DFT results

[GW (G0W0 from PBE)] antifluorite Li2S (space group Fm-3m), +2% biaxial strain in the (001) plane: computed energy band gap = 4.88 eV
[PBE] SnSiO4 (space group Cmmm), -0.5% uniaxial strain along [001]: total (electronic + ionic) dielectric constant = 13.7
[PBEsol] ordered SnWS₂Te₁.₅Se₀.₅, 2D form: mean nearest-neighbour distance = 2.523 angstrom, geometric thickness (center to center of the outermost atoms) = 3.507 angstrom, lattice parameter a = 6.712 angstrom, b = 13.44 angstrom, average nearest-neighbor distance at the 6-coordinate Sn site = 2.865 angstrom
[r2SCAN+rVV10] ordered Sn₀.₅Ge₀.₅Se₀.₅Te₀.₅ (space group No. 6), +5.4% shear, axes [100] and [010]: computed minimum direct band gap = 0.776 eV
[MACE-MPA-0 (machine-learned potential)] InAl3O6 (space group R3), +2.4% biaxial strain in the (0001) plane: average volume per atom = 10.0 A^3/atom
[PET-OMAD-S (machine-learned potential)] Y5GaN6 (space group P-6m2) (remark: without LO-TO splitting): highest-frequency Γ mode without LO–TO splitting = 712 cm⁻¹
[AM05] Heusler Fe₂SnTi (space group No. 225), -0.8% equibiaxial strain in (001): DOS within ~0.2 eV of EF = 0.268 states/eV per atom, mean Fermi speed = 1.563 10⁵ m/s
[PBE] 24R-CSi, -1.2% equibiaxial strain in (0001): average volume per atom = 10.3 A^3/atom [experimental value: unstrained CSi (24-layer polytype, R3m): volume = 10.37 Å³/atom (diffraction)]
[r2SCAN] InGaAs2 (space group Aem2): average volume per atom = 25.5 A^3/atom
[SevenNet-l3i5+D3(BJ) (machine-learned potential)] HfO2 (space group P42/nmc): polycrystalline shear modulus in the Voigt-Reuss-Hill approximation = 67.23 GPa, VRH-averaged elastic modulus E = 179.8 GPa, C11 = 365.6 GPa, C12 = 229.7 GPa, C13 = 60.90 GPa, C33 = 289.2 GPa [experimental value: HfO2 (P21/c): shear modulus = 109.2 GPa (powder, sonic resonance at room temperature); HfO2 (phase not stated): Young's modulus = 220 GPa]
[LDA] InNbO₆Sr₂ (space group No. 123) (remark: doubtful: it includes the strain energy of another functional's geometry): enthalpy of formation = -3.06 eV per atom
[PET-MAD-S 1.6 (machine-learned potential)] Hf₂K₂O₅ (space group No. 52), -1.5% equibiaxial strain in (001): average volume per atom = 14.8 A^3/atom
[PBE] ordered ZnSe₀.₅Te₀.₅ (space group No. 156), uniaxial [0001] strain of -3.6%: me* = 0.09 m_e
[LDA] O₆Pb₂SnTi (space group No. 25), +1.5% equibiaxial strain in (001): computed energy band gap = 2.12 eV
[r2SCAN] Sn3SiO8 (space group C2/m), -0.5% biaxial strain in the (001) plane: average volume per atom = 10.9 A^3/atom
[LDA] Ruddlesden-Popper Ba₂O₄Sn, +3% biaxial strain in (001), no Poisson relaxation: computed minimum direct band gap = 2.584 eV
[PBEsol] NiPd (space group No. 166): magnetic moment = 0.52 μB/atom
[PBE+D3(BJ)] AlAuH₄ (space group No. 65): average volume per atom = 10.2 A^3/atom
[GFN1-xTB (tight binding)] rutile O₂Ru: softest optical mode frequency at q = 0 (negative if unstable) = 155.9 cm⁻¹
[r2SCAN+D3(BJ)] ordered In₀.₂Ga₀.₄Al₀.₄As (space group No. 8): me* = 0.08 m_e
[MACE-MPA-0 (machine-learned potential)] CsBa2PI2 (space group P-6m2), +2.25% shear strain between [0001] and [11-20]: softest optical mode frequency at q = 0 (negative if unstable) = 23.80 cm⁻¹
[r2SCAN] Bi₇Sb (space group No. 160), uniaxial [0001] strain of -2%: average volume per atom = 35.7 A^3/atom
[LDA] Mg3Hg5Se2Te6 (space group R3m): enthalpy of formation = -0.43 eV per atom
[rev-vdW-DF2] Ag₅In₃O₄ (space group No. 8): computed energy band gap = 0.16 eV
[r2SCAN+rVV10] ordered W₀.₅Mo₀.₅O₃, 2D form (remark: doubtful): conduction band minimum below the vacuum level = 7.53 eV
[PBEsol] AgCo₇Ta₄ (space group No. 12): volumetric mass density = 13.46 g/cm^3, mean nearest-neighbour distance = 2.455 angstrom, lattice parameter a = 8.317 angstrom, b = 4.773 angstrom, length of lattice vector c = 8.214 angstrom, conventional-cell β = 109.7 °
[HSE06] BiScSe₂Te (space group No. 160): computed minimum direct band gap = 1.905 eV
[PBEsol] AgI₂Tl (space group No. 140), +1% equibiaxial strain in (001): out-of-plane strain normal to (001) = -0.928 %
[r2SCAN] F₃Sb (space group No. 225): average volume per atom = 11.0 A^3/atom [experimental value: F3Sb (Ama2): volume = 16.76 Å³/atom (diffraction)]
[PET-OMat-S (machine-learned potential)] C₂Hf₅N₃ (space group No. 139): C44 = 137.2 GPa
[PBE+D3(BJ)] AlCdZn (space group No. 99), uniaxial [110] strain of -3%: average volume per atom = 18.0 A^3/atom
[HSE06] cassiterite (O₂Sn), uniaxial [001] strain of -0.8%: computed minimum direct band gap = 2.893 eV [experimental value: unstrained O2Sn (rutile, P42/mnm): band gap = 3.59 eV]